Calculated properties

DFT (PBEsol) gives In3P2As [P3m1] a V/N of 26.3 Å^3/atom.
MACE-MPA-0 (machine-learned potential) predicts that Co3PtPd8Ni4 [R3m] has a V/N of 13.7 Å^3/atom.
SevenNet-l3i5+D3(BJ) (machine-learned potential) gives tetragonal O3 Rb1 Ta1 [P4mm] a V/N of 16.6 Å^3/atom. As measured, O3 Rb1 Ta1 (C2/m) has a volume of 16.53 Å³/atom (diffraction).
DFT (PBEsol) predicts that tetragonal O2 Rh1 [P4₂/mnm] has a V/N of 10.2 Å^3/atom.
PBE+D3(BJ) predicts that monoclinic Bi1 S1 Sb1 Te2 [C2/m] has a V/N of 29.5 Å^3/atom.
DFT (PBE) predicts that cubic Ge1 Pb1 [F4̄3m] has a V/N of 33.4 Å^3/atom.
DFT (PBEsol) gives trigonal In1 N2 Sc1 [P3m1] a V/N of 14.8 Å^3/atom.
DFT (r2SCAN) predicts that monoclinic S2 Se3 Te1 Zn6 [Pm] has a V/N of 22.5 Å^3/atom.
PET-MAD-S 1.6+D3(BJ) (machine-learned potential) predicts that trigonal S1 Se1 W1 [P3̄m1] has a V/N of 19.3 Å^3/atom.
r²SCAN+rVV10 predicts that PbBr2 [P63mc] has a V/N of 35.1 Å^3/atom. Experimentally, PbBr2 (Pnma) has a volume of 30.32 Å³/atom (diffraction).
rSCAN gives diamond cubic Si a V/N of 20.1 Å^3/atom. Experiment gives it a volume of 20.02 Å³/atom (298 K, diffraction).
PBE+D3(BJ) gives CdCl2 [R-3m] a V/N of 25.0 Å^3/atom. Measurements on it find a volume of 24.94 Å³/atom (diffraction).
SevenNet-0+D3(BJ) (machine-learned potential) predicts that Na2H8AsPO10 [Pm] has a V/N of 9.9 Å^3/atom.
DFT (PBEsol) predicts that monoclinic Al4 As1 In8 P10 Sb1 [Cm] has a V/N of 24.5 Å^3/atom.
PET-MAD-S 1.6 (machine-learned potential) gives orthorhombic Mo1 Nb2 W1 [Cmmm] a V/N of 16.9 Å^3/atom.
PET-MAD-S 1.6 (machine-learned potential) gives CuInAl [Fmmm] a V/N of 16.9 Å^3/atom.
r²SCAN+rVV10 predicts that graphite (C) [P6₃/mmc] has a V/N of 8.7 Å^3/atom. Experimentally, it has a volume of 8.82 Å³/atom (diffraction).
DFT (PBEsol) predicts that monoclinic Lu1 Nb1 O4 [P2/c] has a V/N of 11.7 Å^3/atom.
DFT-LDA gives monoclinic As1 Rh1 Se3 [C2/m] a V/N of 22.0 Å^3/atom.
WC predicts that tetragonal Bi5 Na2 Sn1 [I4/mmm] has a V/N of 29.5 Å^3/atom.
PET-OMAD-S (machine-learned potential) gives rhombohedral As2 Nb3 V3 [R32] a V/N of 14.7 Å^3/atom.
PBE+D3(BJ) gives SnPt2Se6 [R-3] a V/N of 21.6 Å^3/atom.
PET-OMat-S (machine-learned potential) predicts that cubic As1 Ga4 Sb3 [P4̄3m] has a V/N of 28.4 Å^3/atom.
GFN1-xTB (tight binding) predicts that monoclinic Al1 Ga3 P3 Sb1 [Cm] has a V/N of 23.4 Å^3/atom.